We ran r2SCAN+U, under hydrostatic pressure on orthorhombic gadolinium orthoferrite (GdFeO3) (space group Pnma) and found that its B0 is 191 GPa. Experimentally, it has a bulk modulus of 182 GPa (GdFeO3-type perovskite, isothermal, from high-pressure compression). We ran r2SCAN+D3 on tetragonal bismuth oxyiodide and found that its heat of formation is -1.08 eV/atom. When orthorhombic lead chloride is calculated with revPBE+D3, the computed direct gap Eg^dir is 4.04 eV. As measured, it has a band gap of 4.88 eV (orthorhombic, 298 K). When MgCu2-type Al2Ca is calculated with HSE06, the polycrystalline shear modulus G is 43.0 GPa, the isotropic Young's modulus is 103 GPa, the Poisson coefficient ν in the isotropic approximation is 0.203, the elastic stiffness constant C11 is 118 GPa, the elastic stiffness constant C12 is 28.4 GPa and the elastic stiffness constant C13 is 28.4 GPa. In the lab, it shows a Young's modulus of 85.5 GPa (nanoindentation) and a C11 of 97 GPa. When 1T-zirconium diselenide is calculated with r2SCAN+D4 (remark: the highest of several in any direction), the zone-centre longitudinal optic mode frequency is 263 1/cm. We ran r2SCAN+D4 on A15 AuZr3 and found that its heat of formation is -0.37 eV/atom. We ran PBEsol on m-lanthanum niobate and found that its total (electronic + ionic) dielectric constant is 23.9. In experiments on it, the static permittivity is 19.3 (ceramic, at microwave frequency). We ran G0W0@HSE06 on trirutile zinc antimonate (geometry optimized with r2SCAN) and found that its computed direct gap Eg^dir is 3.77 eV. Experiment gives ZnSb2O6 (P42/mnm) a band gap of 3.31 eV (single crystal, 295 K, UV-vis absorption edge). We ran PBEsol on InTi2C MAX phase and found that its polycrystalline shear modulus G is 105 GPa, its isotropic Young's modulus is 252 GPa, its Poisson coefficient ν in the isotropic approximation is 0.199, its elastic stiffness constant C11 is 305 GPa, its elastic stiffness constant C12 is 73.1 GPa and its elastic stiffness constant C13 is 60.6 GPa. When cubic cadmium telluride is calculated with AM05, the elastic stiffness constant C33 is 50.6 GPa, the elastic stiffness constant C44 is 20.5 GPa and the elastic stiffness constant C66 is 20.5 GPa. Experimentally, it has a C44 of 20.18 GPa (zinc blende, 298 K). When tetragonal palladium(II) selenide (PdSe) (space group P42/mbc) is calculated with r2SCAN0, the atomic volume is 19.7 Å^3/atom. As measured, it has a volume of 19.50 Å³/atom (153 K, diffraction). When perovskite potassium zinc fluoride is calculated with PBE0, the polycrystalline shear modulus G is 37.6 GPa, the isotropic Young's modulus is 97.1 GPa, the Poisson coefficient ν in the isotropic approximation is 0.293, the elastic stiffness constant C11 is 132 GPa, the elastic stiffness constant C12 is 51.3 GPa and the elastic stiffness constant C13 is 51.3 GPa. Measurements on it find a shear modulus of 39.2 GPa (perovskite, 295 K, Hill average of measured single-crystal constants, ultrasonic pulse), a Poisson's ratio of 0.289 (perovskite, 295 K, Hill average of measured single-crystal constants, ultrasonic pulse), a C11 of 134.5 GPa and a C12 of 52.7 GPa. When rock salt thorium mononitride (space group Fm-3m) is calculated with LAK, the a is 5.219 angstrom. Experiment gives it a = 5.159 Å (NaCl type, 298 K, melted in 1.5 atm N2, purest sample, Debye-Scherrer X-ray diffraction). When tetragonal MoNa3O4Cl (space group P4/nmm) (geometry optimized with r2SCAN) is calculated with evGW0, the computed direct gap Eg^dir is 8.06 eV. When C15 Ir2Y is calculated with r2SCAN, the a is 7.544 angstrom. When it is measured, a = 7.524 Å (C15 Cu2Mg type). When covellite CuS (space group P63/mmc) is calculated with rVV10, the atomic volume is 17.6 Å^3/atom. As measured, it has a volume of 16.82 Å³/atom (55 K, diffraction). We ran SCAN on scheelite calcium tungstate (remark: without LO-TO splitting) and found that its highest optical phonon frequency at Γ is 935 1/cm. Experimentally, it has a highest zone-centre phonon of 912 cm⁻¹ (scheelite, single crystal, Raman, Ag mode). We ran r2SCAN+U on zincochromite (zinc chromite) and found that its elastic stiffness constant C33 is 280 GPa, its elastic stiffness constant C44 is 93.2 GPa and its elastic stiffness constant C66 is 93.2 GPa. We ran BEEF-vdW on chalcopyrite AgFeSe2 (space group I-42d) and found that its heat of formation is -0.20 eV/atom. We ran OFR2 on zinc blende cadmium selenide (space group F-43m) and found that its computed band-gap energy is 0.74 eV. Experimentally, CdSe (F-43m) has a band gap of 1.7 eV (zincblende, 300 K). We ran PBE+D3 on zinc-blende InSb (space group F-43m) and found that its a is 6.544 angstrom. Measurements on InSb (F-43m) find a = 6.48 Å (300 K). We ran LAK on orthorhombic ZnErCsTe3 (space group Cmcm) (r2SCAN+rVV10 optimized structure) (remark: 4f levels left out) and found that its computed band-gap energy is 1.81 eV. As measured, it has a band gap of 2.12 eV (orthorhombic, approximate). When stannite-type copper cobalt tin sulfide is calculated with HSE06+D3 (remark: D3 may have made this false; in its own antiferromagnetic order), the net spin moment is 0.00 Bohr magnetons per atom. When tetragonal Mn2BaP2 (space group I4/mmm) is calculated with vdW-DF3-opt2, the a is 3.769 angstrom and the c-axis lattice parameter is 12.727 angstrom. In experiments on it, a = 4.037, c = 13.061 Å (diffraction).